DFT results

compound	symmetry	case	method	remark	result	experiment
tetragonal Si₂W	-	uniaxial ε_[100] = -3%, ε_⊥ = 0	PBE+SOC	-	calculated band gap 0.00 eV	Si2W (hexagonal, P6222): band gap = 0.4 eV (film, resistivity vs temperature)
cubic perovskite O₃RuSr	-	under an applied pressure of 5 GPa	PBE	-	volume 12.3 Å³ per atom	O3RuSr (Pnma) at ambient pressure: volume = 12.08 Å³/atom (diffraction)
CuSn4	Ccce	-3% uniaxial strain along [010], other dimensions held	PBE+SOC	doubtful	density of states within about 0.2 eV of the Fermi level 0.445 states/eV per atom	-
Li2AsPS6	Cm	+3% biaxial strain in the (100) plane, other dimensions held	PBE+SOC	-	calculated band gap 1.51 eV	-